First-principles data

Q: What does GGA-PBE give for Ba2LaNbO6 (space group Amm2, #38)?
A: The mean atomic volume is 18.4 Å^3/atom.
When Ba2LaNbO6 (C2/m) is measured, the volume is 15.61 Å³/atom (300 K, diffraction).

Task: estimate the WC result for HgMg2SeTe2 (space group I-4m2, #119) (on the lattice of Cd2HgSeTe2).
Answer: calculated minimum vertical band gap 0.709 eV

Q: What does DFT-LDA give for WRu (space group P4/mmm)?
A: The ρ is 16.46 g/cm3, the average nearest-neighbor distance ⟨dNN⟩ is 2.715 Å, the lattice parameter a is 2.758 Å, the lattice constant c is 3.776 Å and the ⟨d⟩ from the Ru site to its 8 NNs is 2.715 Å.

Q: What does PET-OMat-S (machine-learned potential) give for covellite CuS (space group P63/mmc, #194)?
A: The mean atomic volume is 17.1 Å^3/atom.
Measurements on it find a volume of 16.82 Å³/atom (55 K, diffraction).